Computed values

Mg4Cd3Se5Te2 in R3m
functional: r2SCAN
ρ: 5.559 g/cm3
mean NN distance: 2.819 Å
lattice parameter a: 4.023 Å
cell parameter along the c axis: 69.33 Å
mean distance between the cadmium site and the 6 closest atoms: 2.899 Å

SnAuSb in P2₁3, no. 198, +3% biaxial strain in the (001) plane
functional: r2SCAN
ρ: 9.370 g/cm3
mean NN distance: 2.801 Å
distance from antimony to the closest atom in its first coordination shell: 2.800 Å
longest Sb–neighbour distance in the first coordination sphere: 2.909 Å
out-of-plane strain normal to (001): -2.270 %

ZnRu₄Hf₃ in R3̄m, no. 166
functional: PBEsol
ρ: 13.31 g/cm3
mean NN distance: 2.659 Å
lattice parameter a: 4.476 Å
average distance from the Hf site to its first coordination shell: 2.871 Å

L12 Pt₃Ti, +0.5% uniaxial strain along [001]
functional: r2SCAN
ρ: 17.42 g/cm3
mean NN distance: 2.768 Å
distance from titanium to the closest atom in its first coordination shell: 2.768 Å
longest Ti–neighbour distance in the first coordination sphere: 2.777 Å
⟨ε⊥⟩: -0.176 %

MnBeO₂ in I4̄2d, no. 122
functional: HSE06
remark: not the ground state
ρ: 4.146 g/cm3
mean NN distance: 1.767 Å
lattice parameter a: 4.437 Å
cell parameter along the c axis: 7.808 Å
mean distance between the manganese site and the 4 closest atoms: 2.067 Å

Mo5Re in C2/m
functional: r2SCAN
ρ: 11.86 g/cm3
mean NN distance: 2.714 Å
lattice parameter a: 9.947 Å
b-axis length: 3.143 Å
cell parameter along the c axis: 6.288 Å
β (conventional cell): 108.4 °

KMn3O6 in C2/m
functional: r2SCAN
ρ: 3.710 g/cm3
mean NN distance: 1.999 Å
lattice parameter a: 4.919 Å
b-axis length: 8.510 Å
cell parameter along the c axis: 6.617 Å
β (conventional cell): 104.2 °

NaGdS₂ in R3̄m, no. 166
functional: PBEsol
ρ: 4.498 g/cm3
mean NN distance: 2.788 Å
lattice parameter a: 3.982 Å
cell parameter along the c axis: 19.71 Å
mean distance between the sodium site and the 6 closest atoms: 2.908 Å
experimental value: a = 4.013, c = 19.919 Å (293 K, diffraction)

CuInCs₄As₂ in C2/m, no. 12
functional: r2SCAN
ρ: 4.862 g/cm3
mean NN distance: 3.051 Å
lattice parameter a: 8.598 Å
b-axis length: 11.35 Å
cell parameter along the c axis: 6.026 Å
β (conventional cell): 92.23 °

ZrRe2Pd9 in P4/mmm
functional: PBEsol
ρ: 13.19 g/cm3
mean NN distance: 2.737 Å
lattice parameter a: 3.907 Å
cell parameter along the c axis: 11.72 Å
mean distance between the rhenium site and the 12 closest atoms: 2.749 Å

PbCu₈Ca₄GeAs₆ in I4̄2m, no. 121
functional: r2SCAN
ρ: 6.399 g/cm3
mean NN distance: 2.581 Å
lattice parameter a: 5.895 Å
cell parameter along the c axis: 20.88 Å
mean distance between the lead site and the 4 closest atoms: 2.691 Å

kesterite Cu2CdGeSe4 in I-4
functional: HSE06
ρ: 5.550 g/cm3
mean NN distance: 2.438 Å
lattice parameter a: 5.724 Å
cell parameter along the c axis: 11.47 Å
mean distance between the cadmium site and the 4 closest atoms: 2.639 Å
experimental value: Cu2CdGeSe4 (α, stannite type, I-42m): density = 5.45 g/cm³

AgCo₄Ni₃ in Cm, no. 8
functional: PBEsol
ρ: 9.618 g/cm3
mean NN distance: 2.428 Å
lattice parameter a: 9.249 Å
b-axis length: 2.535 Å
cell parameter along the c axis: 8.647 Å
β (conventional cell): 117.7 °

Hg2PbBi5 in Cm
functional: PBEsol
ρ: 11.77 g/cm3
mean NN distance: 3.117 Å
lattice parameter a: 9.712 Å
b-axis length: 8.877 Å
cell parameter along the c axis: 6.905 Å
β (conventional cell): 128.4 °

carbon ditelluride (CTe₂) in Ibam, no. 72, started as C2/c
functional: r2SCAN+rVV10
ρ: 4.398 g/cm3
mean NN distance: 1.908 Å
lattice parameter a: 6.478 Å
b-axis length: 8.588 Å
cell parameter along the c axis: 7.254 Å
shortest Te–X distance (X any atom): 1.908 Å

Rb2NbVS4 in P-6m2
functional: PBEsol
ρ: 4.659 g/cm3
mean NN distance: 2.628 Å
lattice parameter a: 3.391 Å
cell parameter along the c axis: 15.86 Å
mean distance between the rubidium site and the 6 closest atoms: 3.171 Å